## HfTiZn4 (space group Pmmm)
HSE03 results
volume per atom: 16.2 Å3/atom

## rhombohedral Li2RbSbBr6 (space group R-3, rhombohedral)
DFT-PBEsol results
volume per atom: 33.4 Å3/atom

## monoclinic Cu2Y2TeS3 (space group Cm, monoclinic)
DFT-PBEsol results
volume per atom: 21.1 Å3/atom

## rhombohedral cesium gold phosphide Cs3Au3P2 (space group R-3m, rhombohedral), [11-20] axis strained uniaxially by +0.75%
DFT-PBEsol results
volume per atom: 31.0 Å3/atom

## tetragonal In (space group I4/mmm, tetragonal)
DFT (LDA) results
volume per atom: 24.6 Å3/atom
expt.: volume = 26.14 Å³/atom (diffraction)

## orthorhombic scandium gallium phosphide Sc2GaP (space group Cmcm, orthorhombic), (001) in-plane biaxial strain of +0.5%
DFT-HSE06 results
volume per atom: 19.6 Å3/atom

## gamma-GeSe (space group P63mc)
DFT (LDA) results
volume per atom: 22.4 Å3/atom
expt.: GeSe (Pnma): volume = 22.57 Å³/atom (diffraction)

## rhombohedral SrBaI2Cl2 (space group R3m, rhombohedral)
DFT-PBEsol results
volume per atom: 36.9 Å3/atom

## monoclinic HfRb2Cl2I4 (space group C2/m, monoclinic)
DFT-HSE06 results
volume per atom: 40.5 Å3/atom

## triclinic Hg4Mg2Te3Se3 (space group P1, triclinic)
DFT-r2SCAN results
volume per atom: 31.6 Å3/atom

## orthorhombic In3SbTe2 (space group Immm, orthorhombic), P = 0.5 GPa
HISS+SOC results
volume per atom: 28.6 Å3/atom

## tetragonal barium lanthanum gold oxide BaLaAuO4 (space group I4mm, tetragonal)
DFT-r2SCAN results
volume per atom: 16.1 Å3/atom

## trigonal intermetallic RhAg (space group P-3m1, trigonal)
DFT-PBEsol results
volume per atom: 15.0 Å3/atom

## Sr3ZnN2O (space group P4/mmm)
PET-OMAD-S (machine-learned potential) results
volume per atom: 18.0 Å3/atom

## trigonal AgKSiF6 (space group P312, trigonal)
PET-MAD-S 1.6 (machine-learned potential) results
volume per atom: 15.9 Å3/atom

## Cs2Ag2TiSe4 (space group C222)
DFT-r2SCAN results
volume per atom: 31.2 Å3/atom

## HfMoNiSi2 (space group I-4m2)
vdW-DF-C09 results
volume per atom: 15.0 Å3/atom

## cubic palladium tin antimonide PdSnSb (space group F-43m, cubic)
sX-LDA results
volume per atom: 22.4 Å3/atom

## rhombohedral Si4As7N (space group R3, rhombohedral)
vdW-DF2 results
volume per atom: 20.2 Å3/atom

## orthorhombic scandium hafnium nitride Sc2HfN (space group Immm, orthorhombic)
PET-OMAD-S (machine-learned potential) results
volume per atom: 17.4 Å3/atom

## chalcopyrite AlGaN2
DFT-r2SCAN results
volume per atom: 10.9 Å3/atom

## tetragonal Cs2PoI6 (space group I4/m, tetragonal)
DFT-PBEsol results
volume per atom: 44.7 Å3/atom
expt.: Cs2PoI6 (Fm-3m): volume = 45.52 Å³/atom (diffraction)

## Zn3Al (space group P-1)
HISS results
volume per atom: 15.4 Å3/atom

## orthorhombic intermetallic Y2NiAg (space group Amm2, orthorhombic)
DFT-PBEsol results
volume per atom: 21.6 Å3/atom